a learned potential, at 300 K with vibrations, on a structure that the potential relaxed and DFT didn't predicts that orthorhombic Al5Mn13Cu6Te24 in C222 has a volume at 300 K with vibrations by a learned potential of 29.65 Å³ per atom.
a learned potential, at 300 K with vibrations, on a structure that the potential relaxed and DFT didn't predicts that Th2S3-type titanium(III) oxide in Pnma has a volume at 300 K with vibrations by a learned potential of 9.01 Å³ per atom. Experiment gives Ti2O3 (R-3c) a volume of 10.53 Å³/atom (diffraction).
a learned potential, at 300 K with vibrations, on a structure that the potential relaxed and DFT didn't predicts that monoclinic Ni6Li13Ge5O21F3 in Cm has a volume at 300 K with vibrations by a learned potential of 8.66 Å³ per atom.
a learned potential, at 300 K with vibrations, on a structure that the potential relaxed and DFT didn't gives HfTaCo in Fmmm a volume at 300 K with vibrations by a learned potential of 16.57 Å³ per atom.
a learned potential, at 300 K with vibrations, on a structure that the potential relaxed and DFT didn't predicts that rhombohedral ZnHg2Cu4 in R-3 has a volume at 300 K with vibrations by a learned potential of 14.86 Å³ per atom.
a learned potential, at 300 K with vibrations, on a structure that the potential relaxed and DFT didn't gives rhombohedral silver aluminate (AgAlO2) in R-3m a volume at 300 K with vibrations by a learned potential of 10.96 Å³ per atom. Experiment gives AgAlO2 (P63/mmc) a volume of 11.09 Å³/atom (diffraction).
a learned potential, at 300 K with vibrations, on a structure that the potential relaxed and DFT didn't predicts that monoclinic tantalum oxynitride (TaON) in P2_1/c has a volume at 300 K with vibrations by a learned potential of 10.65 Å³ per atom. As measured, TaON (C2/m) has a volume of 13.51 Å³/atom (diffraction).
a learned potential, at 300 K with vibrations, on a structure that the potential relaxed and DFT didn't gives Ti4Ag9C3 in R-3m a volume at 300 K with vibrations by a learned potential of 14.87 Å³ per atom.
a learned potential, at 300 K with vibrations, on a structure that the potential relaxed and DFT didn't predicts that cubic Ga4Ni8HfMg3 in Pm-3m has a volume at 300 K with vibrations by a learned potential of 13.20 Å³ per atom.
a learned potential, at 300 K with vibrations, on a structure that the potential relaxed and DFT didn't predicts that tetragonal Al3Ta4Ti in I4/mcm has a volume at 300 K with vibrations by a learned potential of 16.85 Å³ per atom.
a learned potential, at 300 K with vibrations, on a structure that the potential relaxed and DFT didn't gives Ti2CuB3 in Cmcm a volume at 300 K with vibrations by a learned potential of 9.73 Å³ per atom.
a learned potential, at 300 K with vibrations, on a structure that the potential relaxed and DFT didn't gives Sr6Mg23Ag in Fm-3m a volume at 300 K with vibrations by a learned potential of 28.22 Å³ per atom.